Calculated properties

We ran rigid-ion Morse (force field) on rutile GeO2 in P42/mnm (under +5.4% shear between [001] and [100]) and found that its lowest optical-branch frequency at the BZ center (negative for an imaginary mode) is 202.8 cm⁻¹.
We ran DFT-HSE06 on BaY2O4 in Cmcm (with the lattice vectors of BaLa2O4) and found that its average distance from each atom to its closest neighbor is 2.388 angstrom and its ⟨dNN⟩ (Y site, 6-fold coordination) is 2.409 angstrom.
We ran DFT-PBEsol on RuCuAl2 in R3m (with the lattice vectors of AgCuAl2) (remark: doubtful) and found that its average electron speed at the Fermi level is 4.518 10⁵ m/s.
We ran rVV10 on In2GaF5 in I4mm (uniaxial strain ε = +2% along [110]) and found that its E_strained − E_unstrained is 0.179 meV per atom and its σ_uniaxial (tensile > 0) is 0.144 GPa.
When BaBi2Al2O7 in R32 (+1.5% equibiaxial strain in (0001)) is calculated with MACE-MPA-0 (machine-learned potential), the lowest optical-branch frequency at the BZ center (negative for an imaginary mode) is -43.87 cm⁻¹.
When C in Fd-3m (uniaxial strain ε = +2.4% along [111]) is calculated with rev-vdW-DF2, the atomic volume is 5.8 Å³/atom. As measured, unstrained C (Fd-3m) has a volume of 5.67 Å³/atom (303 K, diffraction).
We ran LDA (VWN) on C15 TiCo2 and found that its calculated energy band gap is 0.00 eV.
We ran DFT-r2SCAN on Ag3SbTe4 in I-42m and found that its density of states within about 0.2 eV of the Fermi energy is 0.146 states/eV per atom.
We ran PBEsol+SOC on Sr2AgGa in Fm-3m and found that its density of states within about 0.2 eV of the Fermi energy is 0.795 states/eV per atom and its average electron speed at the Fermi level is 4.210 10⁵ m/s.
We ran DFT-r2SCAN on Mg2Hg4Se5S in Cm (-0.75% equibiaxial strain in (100)) and found that its calculated minimum direct band gap is 0.708 eV.
When NiP2O6 in C2/m is calculated with DFT-PBEsol, the largest single-site spin moment (m_max) is 1.615 μ_B.
We ran HISS on Ta3Pb in Cmcm and found that its atomic volume is 18.9 Å³/atom.
We ran DFT-PBEsol on YZr2Rh in P4mm and found that its resistivity–mean free path product in the basal plane is 8.749 10⁻¹⁶ Ω m², its (ρλ)_c is 15.28 10⁻¹⁶ Ω m², its isotropic Poisson ratio (VRH) is 0.336, its speed of sound (longitudinal, polycrystalline) is 4.356 km s⁻¹, its S-wave velocity of the polycrystalline material is 2.167 km s⁻¹ and its ΘD (elastic) is 261.2 K.
When MgZnSe2 in R-3m is calculated with WC, the atomic volume is 19.9 Å³/atom.
When Mg2ZnO3 in Cc (-1.2% biaxial strain in the (001) plane) is calculated with DFT-r2SCAN, the E_strained − E_unstrained is 2.864 meV per atom and the mean in-plane stress (negative in compression) is -3.271 GPa.
When LiS in P-6m2 is calculated with DFT-PBEsol, the atomic volume is 16.4 Å³/atom.